[GGA-PBEsol] Si7C (Cm): lattice constant a = 13.60 Å, lattice constant b = 3.625 Å, lattice constant c = 6.295 Å
[LDA] zincblende AlP, (110) slab, d_slab = 9.6 Å: mean distance to the nearest neighbour = 2.328 Å, distance between the film's outermost nuclei = 8.043 Å, shortest distance between two atoms = 2.305 Å
[GGA-PBE] NiAs-type VP: lattice constant a = 3.137 Å, lattice constant c = 6.265 Å, density = 5.094 g/cm³, mean distance to the nearest neighbour = 2.395 Å, shortest distance between two atoms = 2.395 Å; vs expt.: a = 3.18, c = 6.22 Å (diffraction), density 5 g/cm³ (specific gravity)
[rev-vdW-DF2] TaMoN2 (P-3m1), (10-10) slab, d_slab = 7.5 Å (remark: doubtful: it includes the strain energy of another functional's geometry): surface energy = 2.5 J/m2
[LDA] HfTiCSi (Pmc2_1), (010) slab, d_slab = 4.8 Å: computed band gap = 0.0 eV
[SevenNet-0 (machine-learned potential)] ordered Sn0.5Ge0.25Si0.25O2 (C2): volume = 18 Å³/atom
[PET-OMAD-S (machine-learned potential)] PtSSe (P-3m1), neutral H interstitial, 24-atom cell, from the pure elements (remark: doubtful: it includes the strain energy of another functional's geometry): defect formation energy = 0.5 eV
[vdW-DF-cx] ordered W0.5Mo0.5Te2 (Pm), sheet, layer number N = 1: computed band gap = 0.0 eV
[HSE06@PBE] 2H-ZnS, (11-20) slab, d_slab = 5.8 Å: computed band gap = 3.8 eV; vs expt.: bulk ZnS (2H, P63mc): band gap 3.91 eV (2 K, gap at Gamma)
[r²SCAN] CuPt-ordered GaP0.5As0.5 (R3m), (11-20) slab, d_slab = 9.7 Å (remark: doubtful: it includes the strain energy of another functional's geometry): surface energy = 0.8 J/m2
[GGA-PBEsol] zinc-blende InP (F-43m), (110) surface, 8.3 Å film: ionization energy = 5.2 eV; vs expt.: ionisation energy 5.68 eV (single crystal, (110) face, photoelectric threshold)
[PET-OMat-S+D3(BJ) (machine-learned potential)] BiSb3Te4Se2, sheet: energy of formation = -0.1 eV/atom
[GGA-PBEsol] bcc Nb: density of states within about 0.2 eV of the Fermi level = 1.548 states/eV per atom, mean Fermi velocity = 5.512 10⁵ m/s
[GGA-PBEsol] GaInO3 (R-3), (0001) slab, d_slab = 9.4 Å: surface energy = 1.2 J/m2
[GGA-PBE] LaB6 (Pm-3m), (110) slab, d_slab = 5.9 Å: work function = 4.8 eV; vs expt.: work function 2.5 eV (single crystal, (110) face, 298 K, clean, photoelectron spectroscopy)
[r2SCAN+D3(BJ)] Pt2SSe3 (Pm): volume = 20 Å³/atom